How well do first-principles methods describe C4H10N16O8 (P-1)?

Volume. Experiment gives 9.86 Å³/atom (298 K, diffraction). Calculations give 9.23 Å³/atom with r2SCAN+rVV10.